Simulation summary

MoCu2Te4 [No. 121] by HSE06 -> calculated least direct gap 1.11 eV, calculated band gap with spin-orbit coupling 0.80 eV
RuNbO4 [P21/c] by r2SCANh -> calculated least direct gap 1.06 eV, density 6.57 g/cm³, energy above competing phases 38 meV/atom
K7AsS2 [No. 194] by HSE06+D3 -> calculated least direct gap 1.34 eV, calculated band gap with spin-orbit coupling 1.05 eV, density 2.07 g/cm³, energy above competing phases 37 meV/atom
Sc2GdK3O6 [No. 12] by HSE06 -> calculated least direct gap 5.25 eV, calculated band gap with spin-orbit coupling 5.12 eV
RbB5C [No. 83] by HSE06 -> calculated least direct gap 1.82 eV, calculated band gap with spin-orbit coupling 1.78 eV
CuErO2 [No. 166] by HSE06 (remark: 4f levels left out) -> calculated least direct gap 4.03 eV
WZn3N4 [No. 186] by HSE06 -> calculated least direct gap 4.04 eV, density 7.37 g/cm³
SmZrO2N [Pmn21] by HSE06 (remark: 4f levels left out) -> calculated least direct gap 3.82 eV
Cu4O3 [I41/amd] by HSE06 -> calculated least direct gap 2.50 eV; vs observed: Cu4O3 (paramelaconite, I41/amd): smallest direct gap = 1.37 eV (film, 300 K, UV-Vis-NIR transmission and reflectance)
potassium lanthanum tetrafluoride (KLaF4) [No. 141] by HSE06 -> calculated least direct gap 9.24 eV
Ta6UPtLa8O32 [No. 1] by r2SCANh -> calculated least direct gap 2.32 eV, density 7.87 g/cm³
TaFe2N3 [No. 36] by HSE06 -> calculated least direct gap 1.41 eV, calculated band gap with spin-orbit coupling 1.35 eV
sodium metagermanate (Na2GeO3) [No. 36] by HSE06 -> calculated least direct gap 5.14 eV
ReNbO6 [No. 113] by HSE06 -> calculated least direct gap 3.40 eV, calculated band gap with spin-orbit coupling 3.35 eV
AlBe2Gd3O8 [No. 14] by HSE06 -> calculated least direct gap 6.06 eV
Zn3W3O8 [R-3m] by HSE06 -> calculated least direct gap 2.33 eV, calculated band gap with spin-orbit coupling 2.02 eV